Calculated properties

formula	space group	case	method	remark	result	observed
gamma-indium monoselenide	R3m, No. 160	two-dimensional structure, 1 layer thick	PBE0@PBE	-	computed energy band gap 3.00 eV	InSe (R3m): band gap 1.39 eV (nanostructure, 7 layers, 300 K, Photoluminescence)
ZnSn3O4	I4mm, No. 107	two-dimensional structure, 2-layer	PBE+D3(BJ)+U	doubtful	valence band maximum below the vacuum level 5.10 eV	-
TiWN2	Pmm2, No. 25	neutral W vacancy, 32-atom supercell, referenced to the pure elements	MACE-MPA-0 (machine-learned potential)	-	formation energy E_f 0.22 eV	-
HfWO5	Pmma, No. 51	neutral O vacancy (site 4 of 4), 28-atom host supercell	PBE	-	max. displacement of host atoms 0.144 angstrom	-
SnGe4S7Se3	-	two-dimensional structure	PBEsol	doubtful	valence band maximum below the vacuum level 5.89 eV	-
HgZnS2	R3m	Cu substituting for Zn, 1 in 7	PBEsol	-	energy of substitution 1.53 eV	-
(11-20) In3GaN4 surface	R3m, No. 160	slab thickness = 5.2 Å	HSE06	-	computed lowest direct bandgap 1.425 eV	-
(111) cesium hexachlorostannate surface	Fm-3m, No. 225	slab thickness = 11.5 Å	PBEsol	-	surface formation energy 0.08 J m-2	-